Simulation summary

MACE-MPA-0 (machine-learned potential) run on SiO2 [P6322], at 6 GPa (remark: without LO-TO splitting) finished: ω_max(Γ) = 1283 1/cm; vs observed: SiO2 (P42/mnm) at ambient pressure: highest zone-centre phonon = 966.2 cm⁻¹ (Raman)
SevenNet-0 (machine-learned potential) run on GeSiO4 [P2] finished: mean atomic volume = 14 Å³ per atom
DFT-PBEsol run on vacancy-ordered double perovskite Rb2SnBr6 [Fm-3m], -1.5% biaxial strain in the (110) plane finished: crystal density = 4.336 g/cm³, average nearest-neighbour interatomic distance = 2.855 Å, minimum distance from Rb to its nearest neighbors = 3.701 Å, longest Rb–X distance (X = first-shell neighbor) = 3.802 Å, out-of-plane strain ε⊥ for the (110) orientation = 1.182 %
DFT-PBEsol run on B4 MgO, on the lattice of ZnO finished: calculated energy gap = 3.6 eV; vs observed: unstrained MgO (Fm-3m): band gap = 7.8 eV (direct)
SevenNet-l3i5 (machine-learned potential) run on GaAl3O6 [R3] finished: mean atomic volume = 9 Å³ per atom
DFT-PBE run on Zr4CN3 [Cmmm], -1% uniaxial strain along [001] finished: mean atomic volume = 12 Å³ per atom
rSCAN run on Ti3Co3Ge2Si [P-6] finished: density of states within about 0.2 eV of the Fermi energy = 0.702 states/eV per atom
DFT-PBEsol run on AlB5N6 [R3], at 2 GPa finished: unit-cell edge length a = 4.583 Å, lattice parameter c = 12.95 Å, crystal density = 3.492 g/cm³, average nearest-neighbour interatomic distance = 1.587 Å, minimum distance from B to its nearest neighbors = 1.538 Å, longest B–X distance (X = first-shell neighbor) = 1.673 Å
PET-OMat-S (machine-learned potential) run on FeNi3Si8 [Cmmm] finished: formation enthalpy = -0.4 eV atom⁻¹
DFT-PBE run on HfPtSi2 [Pmc21] finished: density of states within about 0.2 eV of the Fermi energy = 0.489 states/eV per atom
DFT-PBE run on In3Cu5O4 [P2] finished: mean atomic volume = 17 Å³ per atom
PBE+D3(BJ) run on K2TlIn [F-43m] (remark: without LO-TO splitting) finished: ω_max(Γ) = 136 1/cm
PBE+U run on Ni2N2O7 [C2/m] finished: net spin moment = 0.0 Bohr magnetons per atom
PET-OMAD-S (machine-learned potential) run on Ba2ZrPbO6 [P4/mmm], P4/mmm order with 67% unlike pairs finished: relative energy vs. Fm-3m ordering = 6.863 meV per atom
DFT-PBEsol run on PbSi5C4Ge2 [P3m1] finished: calculated energy gap = 0.0 eV
DFT-PBE run on CaSnZr2S6 [P4/mmm] finished: average electron effective mass = 0.25 m₀
DFT-PBEsol run on La3TlC [Pm-3m] finished: crystal density = 7.641 g/cm³, average nearest-neighbour interatomic distance = 2.795 Å, unit-cell edge length a = 5.162 Å, mean Tl-site bond distance (CN = 12) = 3.650 Å
BLYP run on WCoGe [P-62m] (remark: doubtful: it includes the strain energy of another functional's geometry) finished: formation enthalpy = 0.3 eV atom⁻¹
DFT-PBE run on Cd2SeTe [R3m], -2% biaxial strain in the (0001) plane finished: lowest optical phonon frequency at Γ (imaginary shown as negative) = 30.46 1/cm
DFT-PBEsol run on KLiMn3O6 [C2], at 12 GPa finished: calculated energy gap = 0.4 eV
PET-OMat-S (machine-learned potential) run on Hg2TeS [P-4m2], on the lattice of Cd2TeS finished: lowest optical phonon frequency at Γ (imaginary shown as negative) = 14.34 1/cm
DFT (LDA) run on ZnSnO2 [P4mm] (remark: doubtful: it includes the strain energy of another functional's geometry) finished: formation enthalpy = -1.4 eV atom⁻¹
hybrid DFT (HSE06) run on CdBeSSe [R3m] finished: calculated smallest direct gap = 2.114 eV
DFT-PBE run on Hf3TiN4 [Imm2] (remark: doubtful: it includes the strain energy of another functional's geometry) finished: formation enthalpy = -1.8 eV atom⁻¹
DFT (r2SCAN) run on MgHgSe2 [R3m], on the lattice of MgHgS2 finished: average nearest-neighbour interatomic distance = 2.485 Å, mean Se-site bond distance (CN = 4) = 2.512 Å
SevenNet-l3i5 (machine-learned potential) run on InGaP2 [P3m1] finished: incompressibility = 60 GPa
DFT-PBE run on Fe2CoPd [P4/mmm], -3.6% biaxial strain in the (001) plane finished: out-of-plane strain ε⊥ for the (001) orientation = 4.891 %
DFT-PBE run on AgNiAsBr [R3m], on the lattice of AgNiAsCl finished: calculated energy gap = 0.0 eV
HSE06@PBE run on wurtzite SnC [P63mc] finished: calculated energy gap = 1.8 eV
PET-OMat-S (machine-learned potential) run on TiNbO4 [Cmmm] finished: lowest optical phonon frequency at Γ (imaginary shown as negative) = 73.84 1/cm
DFT-PBEsol run on YGe2NbO8 [I-4] finished: calculated energy gap = 2.9 eV
hybrid DFT (HSE06) run on PbSnO3 [Pm-3m], on the lattice of PbTiO3 finished: calculated energy gap = 4.0 eV; vs observed: unstrained PbSnO3 (Fd-3m): band gap = 2.8 eV (powder, UV-vis diffuse reflectance)